crystal & symmetry & system & theory & remark & result & measured \\
\hline
InAl2PAs2 & I-4m2 & at 2 GPa & r²SCAN & - & hole eff. mass (directional harmonic avg.) 0.254 mₑ & - \\
Be$_4$CdSSe$_4$ & No. 44 & - & PET-MAD-S 1.6 (machine-learned potential) & - & formation enthalpy -0.90 eV atom⁻¹ & - \\
CoCuSeTe & - & atomically thin sheet & rSCAN & doubtful & workfunction 4.94 eV & - \\
SiC$_3$ & No. 160 & - & SevenNet-0 (machine-learned potential) & - & average volume per atom 8.1 A^3/atom & - \\
A-type yttrium sesquioxide & - & in the Gd$_2$O$_3$ lattice & PBE0 & - & theoretical band gap 6.40 eV & unstrained Y2O3 (Ia-3): band gap = 5.6 eV (approximate) \\
InGaAlN3 & Imm2 & +3.6% biaxial strain in the (001) plane, other dimensions held & GGA-PBEsol & - & hole eff. mass (directional harmonic avg.) 0.311 mₑ; energy relative to the unstrained structure 34.34 meV per atom; average in-plane stress (tensile positive) 11.68 GPa & - \\
Pd$_3$FeZr$_2$ & No. 166 & - & PET-OMat-S (machine-learned potential) & - & formation enthalpy -0.44 eV atom⁻¹ & - \\
InSc$_2$Y$_3$N$_6$ & No. 8 & shear strain of +1.5% between the [100] and [010] directions & GGA-PBEsol & - & average nearest-neighbour interatomic distance 2.291 angstrom; minimum first-shell distance around N 2.256 angstrom; longest N–X distance (X = first-shell neighbor) 2.438 angstrom & - \\
cubic LaCoO3 & Pm-3m & - & HSE03 & doubtful & maximum spin magnetic moment on a single atom 0.006 Bohr magnetons & - \\
GeC$_5$ & No. 156 & biaxial ε$_∥$ = +1.2%, (0001) plane & DFT-LDA & - & conduction-band effective mass 0.43 mₑ & - \\
ordered Sn$_{0.2}$Si$_{0.8}$C & No. 160 & uniaxial [11$\bar{2}$0] strain of -1.5% & DFT-LDA & - & average volume per atom 11.0 A^3/atom & - \\
Ti$_2$Hf$_2$C$_3$N & No. 160 & at p = 12 GPa & GGA-PBE & - & average volume per atom 10.8 A^3/atom & - \\
body-centered cubic molybdenum & - & - & r²SCAN+rVV10 & - & average volume per atom 15.6 A^3/atom & volume = 15.57 Å³/atom (diffraction) \\
NiBiLa$_2$O$_6$ & No. 123 & - & LDA+U & - & theoretical band gap 0.00 eV & - \\
ordered Ga$_{0.5}$Al$_{0.5}$Sb & No. 156 & - & GW (G0W0@PBE) & - & theoretical minimum direct band gap 0.637 eV & - \\
CdAs2O6 & P-31m & - & HSE06+D3(BJ) & - & theoretical band gap 3.97 eV & - \\
Sb$_4$N$_5$ & No. 87 & - & GGA-PBEsol & doubtful & average nearest-neighbour interatomic distance 2.151 angstrom & - \\
In2ScAlN4 & Cm & +2% uniaxial strain along [100] & PBEsol0 & - & theoretical band gap 2.94 eV & - \\
MoFe2Al & Fm-3m & - & r²SCAN+rVV10 & - & net magnetization 0.23 Bohr magnetons per atom & - \\
Ti$_3$SiO$_8$ & No. 12 & - & GGA-PBEsol & doubtful & conduction-band effective mass 0.92 mₑ & - \\
AlSc$_2$N$_3$ & No. 164 & - & MACE-MPA-0 (machine-learned potential) & - & modulus of rigidity (Hill average) 142.6 GPa; Young's modulus (Voigt–Reuss–Hill average) 350.1 GPa; C$_{11}$ 421.9 GPa; C$_{12}$ 131.4 GPa; C$_{13}$ 86.74 GPa; C$_{33}$ 471.2 GPa & - \\
hexagonal rhenium diboride & No. 194 & uniaxial [1$\bar{1}$00] strain of -1% & r²SCAN & - & density of states within about 0.2 eV of the Fermi energy 0.199 states/eV per atom; energy relative to the unstrained structure 1.928 meV per atom; longitudinal stress in uniaxial tension (+) or compression (−) -6.629 GPa & - \\
TiCoF$_6$ & No. 225 & - & GGA-PBEsol & not the ground state & average volume per atom 14.3 A^3/atom & - \\
Sb$_2$O$_5$ (antimonic oxide) & No. 14 & - & SCAN & - & conduction-band effective mass 0.24 mₑ & - \\
Sn$_3$HfO$_8$ & No. 47 & at p = 3 GPa & r²SCAN & - & theoretical band gap 1.60 eV & - \\
Sc$_2$YN$_3$ & No. 139 & ε$_{biax}$ = +2.4% in the (001) plane, all other strains zero & PET-OMat-S (machine-learned potential) & - & energy relative to the unstrained structure 17.86 meV per atom; average in-plane stress (tensile positive) 8.824 GPa & - \\
HfZr & R-3m & - & r²SCAN & - & average volume per atom 22.8 A^3/atom & - \\
wurtzite gallium monoarsenide & No. 186 & uniaxial [1$\bar{1}$00] strain of -2.4% & PBEsol+D3(BJ) & - & average volume per atom 22.2 A^3/atom & unstrained GaAs (F-43m): volume = 22.59 Å³/atom (diffraction) \\
ordered CoGa$_{0.5}$Al$_{0.5}$ & No. 123 & uniaxial [110] strain of +3% & WC & - & density of states within about 0.2 eV of the Fermi energy 0.540 states/eV per atom; mean carrier speed at the Fermi energy 2.487 10⁵ m/s & - \\
HfO$_2$ (hafnium(IV) oxide) & No. 137 & - & GGA-PBE & - & cell parameter a 3.605 angstrom; c 5.229 angstrom; calculated density 10.29 g cm⁻³ & HfO2 (phase not stated): density = 10.2 g/cm³ \\
MnFe2 & Cmmm & +1.5% biaxial strain in the (001) plane, other dimensions held & DFT-LDA & - & density of states within about 0.2 eV of the Fermi energy 1.341 states/eV per atom; near-E$_F$ spin polarization 48.12 %; maximum spin magnetic moment on a single atom 2.233 Bohr magnetons & - \\
ordered ZnSe$_{0.2}$Te$_{0.8}$ & No. 12 & - & PET-OMAD-S (machine-learned potential) & - & lowest optical-branch frequency at the BZ center (negative for an imaginary mode) 32.57 cm⁻¹ & - \\